Computed values

Rb2KInBr4 (P2/m), under uniaxial strain of +2% in the [001] direction / r²SCAN / atomic volume 39.1 Å³ per atom
Ta (Im-3m), under uniaxial strain of +2% in the [001] direction / PET-OMat-S (machine-learned potential) / atomic volume 18.3 Å³ per atom; vs measured: unstrained Ta (Im-3m): volume 18.06 Å³/atom (diffraction)
AcRhH6 (R-3m), -3% biaxial strain in the (0001) plane / r²SCAN / atomic volume 9.7 Å³ per atom
Ti6PdPt (Pm-3) / r²SCAN / atomic volume 15.9 Å³ per atom
ordered Zn0.5Hg0.5Te (Pmn21), external pressure of 1 GPa / PBEsol+D3(BJ) / atomic volume 29.3 Å³ per atom
elpasolite Cs2NaLuF6 / GGA-PBEsol / atomic volume 17.9 Å³ per atom
MgZn5SSe5 (Cm) / r²SCAN / atomic volume 22.0 Å³ per atom
ordered CuBS1.5Se0.5 (C2), biaxially strained by -2% in the (001) plane / PET-OMat-S (machine-learned potential) / atomic volume 14.5 Å³ per atom
Ba2ZrSnO6 (Fm-3m) / GGA-PBEsol / atomic volume 14.3 Å³ per atom
Y2PdZnO6 (R-3) / B3PW91 / atomic volume 11.9 Å³ per atom
ordered In0.25Al0.75As (P-43m) / PET-MAD-S 1.6 (machine-learned potential) / atomic volume 24.2 Å³ per atom
Mo2IrRu5Al4 (I4/mmm) / HSE / atomic volume 13.5 Å³ per atom